Within DFT-HSE06, a neutral vacant In site in GaInMgO<sub>4</sub> (Imma) (28-atom cell) is found to have a calculated widest band gap in the vicinity of the Fermi level of 1.762 eV, a calculated energy of the lowest unoccupied state relative to the highest occupied state of 0.000 eV, a net spin magnetisation per cell of 3 μB and a largest local magnetic moment (spin contribution) of 0.716 μB.
Within DD-PBE0, a Na atom occupying a K lattice site in RhKCs<sub>2</sub>F<sub>6</sub> (Fm-3m) (1 in 4) is found to have a calculated widest band gap in the vicinity of the Fermi level of 7.269 eV and a calculated energy of the lowest unoccupied state relative to the highest occupied state of 7.269 eV.
Within DFT-PBEsol, a neutral Lu self-interstitial in LuYS<sub>3</sub> (Cmcm) (30-atom cell) is found to have a calculated widest band gap in the vicinity of the Fermi level of 0.592 eV and a calculated energy of the lowest unoccupied state relative to the highest occupied state of 0.000 eV.
stannite Cu2CdGeSe4 (I-42m) was studied in DFT-HSE06 (remark: doubtful), where its calculated widest band gap in the vicinity of the Fermi level equals 0.900 eV. Experiment gives Cu2CdGeSe4 (I-42m) a band gap of 1.29 eV (α, stannite type).
A Sr atom occupying a Lu lattice site in scheelite-type lutetium vanadate (I4<sub>1</sub>/a) (1 in 4) was studied in DFT-HSE06, where its calculated widest band gap in the vicinity of the Fermi level equals 3.468 eV, its calculated energy of the lowest unoccupied state relative to the highest occupied state equals 0.292 eV, its net spin magnetisation per cell equals 1 μB and its largest local magnetic moment (spin contribution) equals 0.312 μB. When undoped LuVO4 (I41/amd) is measured, the band gap is 3.87 eV (luminescence excitation spectra).
Within DFT-PBEsol, Pb substituting for Al (site 3 of 4) in Ga2Al4P5As (Cm) (1 in 12) is found to have a calculated widest band gap in the vicinity of the Fermi level of 0.933 eV and a calculated energy of the lowest unoccupied state relative to the highest occupied state of 0.000 eV.
A neutral vacant O site in GaLaOSe<sub>2</sub> (Pca2<sub>1</sub>) (40-atom cell) was studied in evGW0@r2SCAN (remark: doubtful), where its calculated widest band gap in the vicinity of the Fermi level equals 1.170 eV.
Within DFT-HSE06, a neutral Ti interstitial in TiSnPtS6 (Cm) (27-atom cell) is found to have a calculated widest band gap in the vicinity of the Fermi level of 0.959 eV and a calculated energy of the lowest unoccupied state relative to the highest occupied state of 0.705 eV.
Within rev-vdW-DF2, a Sb atom occupying a N lattice site (next to 2 Ge and 1 Hf) in HfGeN<sub>2</sub>O (Cm) (1 in 14) is found to have a calculated widest band gap in the vicinity of the Fermi level of 1.686 eV and a calculated energy of the lowest unoccupied state relative to the highest occupied state of 1.686 eV.
Within DFT-HSE06, a neutral S vacancy in Al2SSe2 (I41md) (30-atom cell) is found to have a calculated widest band gap in the vicinity of the Fermi level of 1.781 eV and a calculated energy of the lowest unoccupied state relative to the highest occupied state of 1.781 eV.
Within DFT-HSE06, InGaPSb (Cm) is found to have a calculated widest band gap in the vicinity of the Fermi level of 0.393 eV and a calculated energy of the lowest unoccupied state relative to the highest occupied state of 0.393 eV.
A Pt atom occupying a Mo lattice site in molybdic anhydride-II (12.5% Pt) was studied in DFT-HSE06, where its calculated widest band gap in the vicinity of the Fermi level equals 1.395 eV, its calculated energy of the lowest unoccupied state relative to the highest occupied state equals 1.395 eV, its net spin magnetisation per cell equals 2 μB and its largest local magnetic moment (spin contribution) equals 1.006 μB. In the lab, undoped MoO3 (Pnma) shows a band gap of 2.9 eV (crystalline).
Within TPSSh, a neutral vacant Te site (site 2 of 3) in Sr<sub>2</sub>GeTe<sub>4</sub> (Ama2) (28-atom cell) is found to have a calculated widest band gap in the vicinity of the Fermi level of 1.079 eV and a calculated energy of the lowest unoccupied state relative to the highest occupied state of 1.079 eV.
Within r2SCAN0, a neutral vacant Sn site in SnCoLi<sub>2</sub>S<sub>4</sub> (Pc) (32-atom cell) is found to have a calculated widest band gap in the vicinity of the Fermi level of 2.169 eV, a calculated energy of the lowest unoccupied state relative to the highest occupied state of 2.169 eV, a net spin magnetisation per cell of 16 μB and a largest local magnetic moment (spin contribution) of 2.733 μB. In experiments on undoped SnCoLi2S4 (monoclinic, Pc), the band gap is 2.42 eV.
Within DFT-r2SCAN, Cu substituting for Cd (site 1 of 3) in Cd3HgZnS5 (P1) (1 in 9) is found to have a calculated widest band gap in the vicinity of the Fermi level of 1.000 eV and a calculated energy of the lowest unoccupied state relative to the highest occupied state of 0.000 eV.
Au substituting for Ni in La3NiAlS7 (P63) (1 in 4) was studied in DFT-HSE06 (remark: not the ground state), where its calculated widest band gap in the vicinity of the Fermi level equals 1.433 eV, its calculated energy of the lowest unoccupied state relative to the highest occupied state equals 0.503 eV, its net spin magnetisation per cell equals 5 μB and its largest local magnetic moment (spin contribution) equals 1.514 μB.
Within DFT-HSE06, a Bi atom occupying an In lattice site in wurtzite indium monophosphide (P6<sub>3</sub>mc) (1 in 24) is found to have a calculated widest band gap in the vicinity of the Fermi level of 0.911 eV and a calculated energy of the lowest unoccupied state relative to the highest occupied state of 0.911 eV. In the lab, InP (P63mc) shows a band gap of 1.42 eV (nanostructure, 300 K, photoluminescence).
Within r2SCANh, an I atom occupying a Br lattice site in Cs<sub>2</sub>SCl<sub>4</sub>Br<sub>2</sub> (I4/mmm) (1 in 8) is found to have a calculated widest band gap in the vicinity of the Fermi level of 2.379 eV and a calculated energy of the lowest unoccupied state relative to the highest occupied state of 2.379 eV.
A Ga atom occupying an Al lattice site in AlAuHf (F-43m) (1 in 16) was studied in DFT-r2SCAN, where its calculated widest band gap in the vicinity of the Fermi level equals 0.810 eV and its calculated energy of the lowest unoccupied state relative to the highest occupied state equals 0.810 eV.
Within optB88-vdW, SnCaK<sub>2</sub>O<sub>4</sub> (P2/m) is found to have a calculated widest band gap in the vicinity of the Fermi level of 2.102 eV and a calculated energy of the lowest unoccupied state relative to the highest occupied state of 2.102 eV.
Ag<sub>4</sub>Rb<sub>2</sub>S<sub>3</sub> (C2/m) was studied in DFT-HSE06, where its calculated widest band gap in the vicinity of the Fermi level equals 1.029 eV and its calculated energy of the lowest unoccupied state relative to the highest occupied state equals 1.029 eV.
Within MS2, AlBP<sub>2</sub> (Pmn2<sub>1</sub>) is found to have a calculated widest band gap in the vicinity of the Fermi level of 0.973 eV and a calculated energy of the lowest unoccupied state relative to the highest occupied state of 0.973 eV.
CrBaP<sub>2</sub>O<sub>7</sub> (P-1) was studied in DD-RSH-CAM, where its calculated widest band gap in the vicinity of the Fermi level equals 7.606 eV, its calculated energy of the lowest unoccupied state relative to the highest occupied state equals 7.606 eV and its largest local magnetic moment (spin contribution) equals 3.417 μB.
Si substituting for Pb in rock-salt PbSe (Fm-3m) (12.5% Si) was studied in DFT-HSE06, where its calculated widest band gap in the vicinity of the Fermi level equals 0.419 eV and its calculated energy of the lowest unoccupied state relative to the highest occupied state equals 0.419 eV. Experimentally, undoped PbSe (halite, Fm-3m) has a band gap of 0.27 eV.